We ran HSE06@PBE on the (11-20) A-type yttrium sesquioxide surface (slab thickness = 5.5 Å) and found that its electron affinity is 1.5 eV. Measurements on Y2O3 (Ia-3) find an electron affinity of 1.84 eV. When a nanosheet of Zr3Cl2F4 is calculated with DFT-PBE, the electron affinity is 3.2 eV. We ran HSE06@PBE on a nanosheet of alpha-germanium(II) sulfide (3 layers thick) and found that its electron affinity is 3.3 eV. Experimentally, GeS (Pnma) has an electron affinity of 4.11 eV (photoemission ionisation energy minus band gap). When a nanosheet of Ge2Al2S5 in P-3m1 (1 layer thick) is calculated with MS2, the electron affinity is 5.3 eV. When the (110) surface of Na2LiGaAs2 in Cmce (13.9 Å film) is calculated with PBE+D3(BJ), the electron affinity is 3.4 eV. When a (110) surface slab of mercury(II) telluride (HgTe) (≈12-Å-thick layer) is calculated with DFT (LDA), the electron affinity is 4.6 eV. We ran DFT-PBEsol on the (10-10) wurtzite Si0.5Ge0.5 surface in P6_3mc (H-terminated 10.3 Å slab) and found that its electron affinity is 3.4 eV. When the (0 1 0) face of tin(IV) oxide (SnO2) in Pbca (slab thickness = 9.7 Å) is calculated with PBE+D3, the electron affinity is 6.7 eV. Measurements on SnO2 (P42/mnm) find an electron affinity of 4.8 eV. We ran DFT-PBEsol on a nanosheet of In4Te2SeS and found that its electron affinity is 4.4 eV. When the (10-10) surface of wurtzite GaP in P63mc (16.8 Å film) is calculated with DFT-PBE, the electron affinity is 3.8 eV. In the lab, GaP (zincblende, F-43m) shows an electron affinity of 3.8 eV (298 K). When the (11-20) Ga2CuAgO4 surface in P-6m2 (slab thickness = 6.0 Å) is calculated with SCAN, the electron affinity is 4.2 eV. When the (1 0 0) Ga3PSb2 surface in Imm2 (slab thickness = 8.3 Å) is calculated with DFT-PBEsol, the electron affinity is 4.0 eV.